Compound, Space group, System, Method, Remark, Result, observed
iron palladium, "Pm-3m, No. 221", -, MACE-MPA-0 (machine-learned potential), not the ground state; without LO-TO splitting, maximum zone-center phonon frequency (no LO-TO splitting) 178 cm-1, -
Li1 Na1 O6 Ta2, "R3, No. 146", -, GGA-PBEsol, -, volume per atom 11 Å3/atom, -
Al5 Ta1, "P6322, No. 182", -, r²SCAN, doubtful, DOS near E_F (about ±0.4 eV) 0.438 states/eV per atom, -
B1 Co4 Tm1, "P6/mmm, No. 191", -, GGA-PBE, -, volume per atom 12 Å3/atom, -
Mo1 Se6 Ta1 Zr1, -, isolated sheet, GGA-PBE, -, lattice parameter along the a axis 6.122 angstrom; average nearest-neighbor distance 2.607 angstrom; thickness d from the bottommost to the topmost atom 3.306 angstrom, -
InB6N7, Fmm2, -, HSE, -, theoretical VBM–CBM gap 4.1 eV, -
Al1 B1 N2, "P3m1, No. 156", at 10 GPa, DFT-LDA, -, hole eff. mass (directional harmonic avg.) 0.955 m0, -
neighborite (sodium magnesium trifluoride), -, "biaxial ε_∥ = +2.25%, (001) plane", r²SCAN+D4, -, "orientationally averaged electronic relative permittivity ε_r,∞ 1.895; long-wavelength index of refraction (isotropic average) 1.377", "unstrained NaMgF3 (Pnma): refractive index = 1.364 (at 589 nm, 298 K, mean refractive index in sodium light)"
C2 Ge1 Mo1, "P3m1, No. 156", -, DFT-LDA, -, DOS near E_F (about ±0.2 eV) 0.425 states/eV per atom, -
Ge3 Mo1 Si3 W2, "Cm, No. 8", "biaxial ε_∥ = -1.5%, (001) plane", GGA-PBE, -, longest center-to-vertex distance in the Si coordination polyhedron 2.725 angstrom; lattice strain Δd/d_0 of the (001) planes 0.606 %, -
wurtzite InP, P63mc, +1.2% uniaxial strain along [0001], PET-OMat-S (machine-learned potential), -, energy difference ΔE with respect to the unstrained lattice 1.318 meV atom⁻¹; σ_uniaxial (tensile > 0) 1.309 GPa, -
ordered Si0.5Ge0.5, "Pmma, No. 51", "biaxial ε_∥ = +1.2%, (100) plane", GGA-PBEsol, -, lattice parameter along the a axis 3.904 angstrom; b 3.982 angstrom; length of lattice vector c 5.618 angstrom; crystal density 3.829 g/cm³; average nearest-neighbor distance 2.402 angstrom; shortest center-to-vertex distance in the Ge coordination polyhedron 2.429 angstrom, -
C1 Ge7, "P3m1, No. 156", -, PET-OMAD-S (machine-learned potential), -, G_VRH 42.68 GPa; Hill-averaged Young's modulus 107.7 GPa; elastic stiffness c11 127.9 GPa; elastic stiffness c12 49.23 GPa; elastic stiffness c13 39.94 GPa; elastic stiffness c33 166.8 GPa, -
rock-salt indium monoarsenide, -, -, SCAN, -, DOS near E_F (about ±0.2 eV) 0.547 states/eV per atom; mean Fermi velocity ⟨v_F⟩ 8.317 10⁵ m/s, -
Na2H3CO4F, "P21/m, No. 11", "biaxial ε_∥ = -2%, (010) plane", mBJ, doubtful, hole eff. mass (directional harmonic avg.) 8.059 m0, -
Pt2GeSi, Pmc21, +3% biaxial strain in the (001) plane, GGA-PBE, -, volume per atom 17 Å3/atom, -
Ga1 Ni2 O5 Tl1, "Cmcm, No. 63", -, PBE+U, -, net magnetization 0.0 μB/atom, -
4H-carborundum, -, -, HSE06@PBE, -, theoretical VBM–CBM gap 3.2 eV, "band gap = 3.26 eV (4H, 300 K)"
3R-AgScO2, -, -, SevenNet-0 (machine-learned potential), -, volume per atom 14 Å3/atom, -
AuGaPAs, R3m, -, GGA-PBE, -, crystal density 6.847 g/cm³; average nearest-neighbor distance 2.425 angstrom; lattice parameter along the a axis 3.878 angstrom; length of lattice vector c 20.81 angstrom; average of the 4 shortest interatomic distances from the Au site 2.514 angstrom, -
gallium(III) phosphate, "I-4, No. 82", -, GGA-PBEsol, -, wavenumber of the lowest-lying optical phonon at the Brillouin zone centre (negative if imaginary) 127.4 cm-1, -
CsGaS2-mC16, -, -, GGA-PBE, -, lattice parameter along the a axis 7.732 angstrom; b 12.39 angstrom; length of lattice vector c 6.007 angstrom; crystal density 3.342 g/cm³; average nearest-neighbor distance 2.675 angstrom; angle β between the conventional lattice vectors a and c 112.9 °, "a = 7.432, b = 12.22, c = 5.911 Å (powder, X-ray diffraction, on the paper's own axes)"
C1 Cr1 Hf1 Si1, "R3m, No. 160", at 6 GPa, PBE+rVV10L, -, volume per atom 13 Å3/atom, -
O5 Ta1 V1, "P21/m, No. 11", -, PBE+D3(BJ), -, theoretical smallest direct gap 2.100 eV, -